Computed values

1. Ti4O5 (space group I4/m), In_Ti, 1/16 substitution: PBEsol density of states within about 0.4 eV of the Fermi level 0.426 states/eV per atom
2. Mg2CuAl (space group P4mm), (110) surface, 8.5 Å film: r²SCAN mean distance to the nearest neighbour 2.649 Å, distance between the film's outermost nuclei 6.747 Å, shortest distance between two atoms 2.443 Å
3. Y3Rh2AuIn3 (space group P-62m): r²SCAN formation energy -0.83 eV per atom
4. BaCu3InS4 (space group Ama2), Zn substituting for In, 1 in 4: HSE06 calculated widest gap near the Fermi level 2.009 eV, calculated gap between filled and empty levels 0.000 eV [lab value: undoped BaCu3InS4 (Ama2): band gap 2.02 eV (UV-vis diffuse reflectance)]
5. Ga3Al2P5 (space group Imm2), (010) surface, 9.6 Å film: HSEsol (remark: doubtful: it includes the strain energy of another functional's geometry) surface energy 0.92 J/m²
6. BaSrZnAl (space group R3m), (11-20) surface, film 6.7 angstroms in thickness: MACE-MPA-0 (machine-learned potential) surface energy 0.48 J/m²
7. TiCu2Al (space group Fm-3m), Mg substituting for Al, 1 in 8: r²SCAN substitution energy 0.94 eV
8. RhCo6Pt (space group P4/mmm): r²SCAN lattice constant a 3.639 Å, lattice constant c 7.285 Å
9. Zr6CrN7 (space group R-3m), Va_Zr× (site 2 of 3), 42-site supercell: HSE06 density of states within about 0.4 eV of the Fermi level 0.221 states/eV per atom, spin polarisation near the Fermi level -11.16 %, largest spin moment on one atom 2.519 μB
10. AuAl (space group P63/mcm): r²SCAN lattice constant a 7.379 Å, lattice constant c 4.777 Å, density 9.904 g/cm³, mean distance to the nearest neighbour 2.556 Å, shortest distance between two atoms 2.556 Å [lab value: AuAl (monoclinic B31, P21/m): density 10.7 g/cm³]
11. TeP2O6F2 (space group P-3), freestanding sheet, layer count 1: mTASK electron affinity 1.86 eV
12. In4Al3P6As (space group R3m), Va_In× (site 2 of 4), 42-site supercell: r²SCAN (remark: doubtful) net spin moment of the cell 0.250 μB, largest spin moment on one atom 0.090 μB
13. SrAuP (space group Pmmm), Te_P, 25% Te-doped: r²SCAN density of states within about 0.4 eV of the Fermi level 0.297 states/eV per atom
14. monoclinic manganese metagermanate, (001) surface, film 5.2 angstroms in thickness: HISS (remark: not the ground state) largest spin moment on one atom 4.245 μB
15. In2Pd4SnSbBi2 (space group Cm): PBEsol volume 22.1 Å³ per atom
16. TiCrC (space group R3m), (11-20) surface, film 5.9 angstroms in thickness: WC (remark: doubtful: it includes the strain energy of another functional's geometry) surface energy 3.16 J/m²
17. Zr3Te2Se (space group Cmcm): BEEF-vdW density of states within about 0.4 eV of the Fermi level 0.484 states/eV per atom, energy of mixing from ZrTe and ZrSe in the P63/mmc structure 33.19 meV/atom
18. AgAl3 (space group P4/nmm), (110) surface, film 8.1 angstroms in thickness: optB86b-vdW density of states within about 0.2 eV of the Fermi level 0.455 states/eV per atom
19. InSbSe3 (space group Cmc21), freestanding sheet, 2 layers thick: rVV10 mean electron effective mass 0.38 electron masses
20. RbCu2I3 (space group Pnma), (001) surface, 16.6 Å film: HSE12s calculated smallest direct gap 3.799 eV
21. Y5RuCu4 (space group P4/mmm), (110) surface, film 9.6 angstroms in thickness: HSE06 work function 3.34 eV
22. Nb12AlSi5C6 (space group P-62m): r²SCAN volume 14.0 Å³ per atom
23. Ir2CuAl4 (space group R-3m), (10-11) surface, film 10.8 angstroms in thickness: HLE17 work function 4.86 eV
24. cubic perovskite strontium metasilicate: WC calculated widest gap near the Fermi level 2.958 eV, calculated gap between filled and empty levels 2.958 eV